Sc3AlB2N6 (space group Cm), under 5 GPa pressure
functional: DFT-PBE
atomic volume: 12 Å³ per atom

Al2GaNAs2 (space group Immm), under 2 GPa pressure
functional: DFT-PBE
near-Fermi-level density of states (DOS, window half-width ≈ 0.2 eV): 0.224 states/eV per atom

ordered Sn0.5Ge2.5N4 (space group R-3m)
functional: SevenNet-l3i5 (machine-learned potential)
atomic volume: 11 Å³ per atom

Zn2SbBr (space group P3m1), lattice parameters set to Zn2AsBr values
functional: rev-vdW-DF2
near-Fermi-level density of states (DOS, window half-width ≈ 0.2 eV): 0.155 states/eV per atom

WMo4C5 (space group Amm2), +1.6% biaxial strain in the (001) plane
functional: DFT-PBE
near-Fermi-level density of states (DOS, window half-width ≈ 0.2 eV): 0.206 states/eV per atom

Bi3N4, sheet
functional: DFT-PBE
near-Fermi-level density of states (DOS, window half-width ≈ 0.2 eV): 0.573 states/eV per atom

AlB2-type TaB2 (space group P6/mmm), lattice parameters set to MoB2 values
functional: DFT-r2SCAN
calculated E_g: 0.0 eV
experiment: unstrained TaB2 (P6/mmm): band gap = 0 eV (metallic, no gap)

lithium niobium oxide Li3NbO8 (space group I-42m)
functional: DFT-PBEsol
remark: doubtful
c-axis lattice parameter: 8.017 Å

WS2 (space group P63/mmc), -1% uniaxial strain along [11-20]
functional: PBE+D3(BJ)
remark: without LO-TO splitting
ω_max(Γ): 440 cm⁻¹
experiment: WS2 (P63/mmc): highest zone-centre phonon = 438 cm⁻¹ (at 300 K, by infrared reflectance, on a pressed pellet)

LiRhAl2 (space group Fm-3m)
functional: DFT-PBE
remark: without LO-TO splitting
ω_max(Γ): 442 cm⁻¹

ZrGeO4 (space group Cmmm)
functional: DFT-PBE
m_h* (harmonic average over directions): 1.805 m0

tin hafnium sulfide Sn2HfS6 (space group P-3m1)
functional: PET-OMAD-S+D3(BJ) (machine-learned potential)
atomic volume: 21 Å³ per atom